With r²SCAN, we obtain for tetragonal CsAuBr3 perovskite (I4/mmm) a volume per atom of 34.9 Å3/atom.
Calculations on Heusler Pd₂HfAl (Fm-3m) with revPBE+D3 yield a volume per atom of 15.8 Å3/atom.
Calculations on Cd₁₂Ge₁₇B₈O₅₈ (P-4) with PBE yield a volume per atom of 11.5 Å3/atom. Experiment gives it a volume of 11.02 Å³/atom (293 K, diffraction).
Calculations on Nowotny–Juza LiCdP with r2SCAN+rVV10 yield a volume per atom of 18.6 Å3/atom.